Formula; Symmetry; System; Theory; Atomic volume [A^3/atom]; experiment
FeSSe; Pmn2_1; -; PET-OMAD-S (machine-learned potential); 14.4; -
AsCaCdCl; P-6m2; -; MACE-MPA-0 (machine-learned potential); 29.0; -
BaHfO6SnSr; P4_2/mmc; -; PET-MAD-S 1.6 (machine-learned potential); 14.0; -
Ga3AlN4; P3m1; -; PBEsol; 11.1; -
Se5TaV; Pmm2; -; PBE; 34.5; -
CrF12Na4Pt; R-3m; -; PET-OMat-S (machine-learned potential); 14.0; -
BNbRe; Fmmm; -; SevenNet-l3i5 (machine-learned potential); 12.7; -
Li2SnTe6W; R3; -; PET-OMat-S (machine-learned potential); 31.7; -
PdAg2; Immm; -; PBE; 16.9; -
C2SiSn; P-4m2; +3% (110) biaxial strain; PBEsol; 13.3; -
GaVS4; Cmmm; -; PBEsol; 18.5; -
FeNi2Pt; P-6m2; +1.2% strain applied along the [1-100] axis; MACE-MPA-0 (machine-learned potential); 12.8; -
AgH8InRb4; Cmmm; -; PET-OMAD-S (machine-learned potential); 21.9; -
YAgO2; P63/mmc; -; MACE-MPA-0 (machine-learned potential); 17.2; -
Ge7Pb; Pmm2; -; GFN1-xTB (tight binding); 26.3; -
AlGaP2; P3m1; +1% strain applied along the [1-100] axis; r²SCAN; 20.5; -
InGaN2; Cm; +1% uniaxial strain along [001]; SevenNet-l3i5 (machine-learned potential); 13.9; -
KMgBi; P4/nmm; -; PBEsol+SOC; 33.2; -
AlIr; R-3m; -; PET-OMat-S (machine-learned potential); 14.4; -
Ag3Sn2Zr3; P4mm; -; PET-OMat-S (machine-learned potential); 20.8; -
dhcp Co; -; -; vdW-DF-cx; 10.5; Co (Fm-3m): volume 11.13 Å³/atom (291 K, diffraction)
N2TaTi; P4/mmm; -; PET-OMAD-S (machine-learned potential); 9.9; -
O2Ti; P3_221; -1.6% (0001) biaxial strain; LAK; 19.9; unstrained O2Ti (P42/mnm): volume 10.41 Å³/atom (diffraction)
Hf2N5Ti3; C2/m; +1% (001) biaxial strain; PBEsol; 10.4; -
AlGaO3; R3c; -; WC; 9.3; -
CdSr3F8; C2/m; -; PBE+D3; 16.0; -
CaSi2; P4_332; -; rVV10; 21.8; CaSi2 (P-3m1): volume 22.25 Å³/atom (diffraction)
In4PSb3; Pmm2; -; r²SCAN; 32.6; -
cubic perovskite O3SrZr; -; -; SevenNet-l3i5 (machine-learned potential); 14.8; O3SrZr (Pnma): volume 13.79 Å³/atom (diffraction)
Sr3ZrSn2O9; Cmmm; -2% biaxial strain in the (010) plane; PET-OMAD-S (machine-learned potential); 13.3; -
C4PdPtRb4; C2/m; -; PBEsol; 25.7; -
Cu2Ga; I4/mmm; -; PBEsol; 12.5; -